Simulation summary

formula	symmetry	system	functional	remark	result	experiment
C	R-3m	sheet, 5 layers	r2SCAN	-	vacuum work function 4.4 eV	C (graphene): work function 4.5 eV (monolayer, neutral graphene)
ordered InP₀.₂As₀.₈	Cm	neutral In vacancy (site 4 of 5), periodic cell with 30 atoms	HSEsol	doubtful	total magnetic moment per cell 0.000 μB; largest on-site spin moment 0.002 μB	-
(112̄0) HgCd₂SeTe₂ surface	P3m1	film thickness 9.0 Å	PBEsol+D3	doubtful: it includes the strain energy of another functional's geometry	surface energy per unit area 0.4 J m-2	-
CrTi₂N₃	Immm	-	PBE	-	a-axis length 2.986 Å; b-axis lattice constant 4.219 Å; c 8.885 Å; density 5.631 g/cc; mean nearest-neighbor separation 2.079 Å; smallest interatomic separation 2.070 Å	-
SrMnO3	P63/mmc	-	PBEsol	not the ground state	largest on-site spin moment 2.678 μB	SrMnO3 (cubic, Pm-3m): ordered moment 2.6 μB (for Mn, 77 K)
PtSnSe₄	-	neutral Pt vacancy in a sheet, 36-atom simulation cell, biaxially strained in-plane by -2%	PBEsol	-	vacuum work function 5.5 eV	-
HfTiS4	Pc	-	PET-MAD-S 1.6 (machine-learned potential)	-	ΔHf -1.5 eV per atom	-
zirconium nitride chloride (ZrNCl)	R3̄m	2D slab, number of layers: 1	vdW-DF-cx	-	calculated minimum direct band gap 2.112 eV	bulk ZrNCl (R-3m): smallest direct gap 3.4 eV (at an unstated temperature, by optical absorption)